Ga2ScAlO6 (space group #1) (+1.5% equibiaxial strain in (100)) was studied in DFT-PBEsol, where its atomic volume equals 10.9 Å³ per atom. Within DFT-r2SCAN, calcio-olivine (C2S) (-4.5% equibiaxial strain in (001)) is found to have an atomic volume of 13.0 Å³ per atom. As measured, unstrained Ca2SiO4 (Pnma) has a volume of 13.72 Å³/atom (diffraction). platinum (space group #225) was studied in AM05, where its atomic volume equals 14.9 Å³ per atom. As measured, it has a volume of 15.09 Å³/atom (diffraction). β-Mn2V2O7 (space group C2/m) (+3% uniaxial strain along [100]) was studied in DFT-PBE, where its atomic volume equals 12.8 Å³ per atom. In experiments on unstrained Mn2V2O7 (C2/m), the volume is 12.85 Å³/atom (diffraction).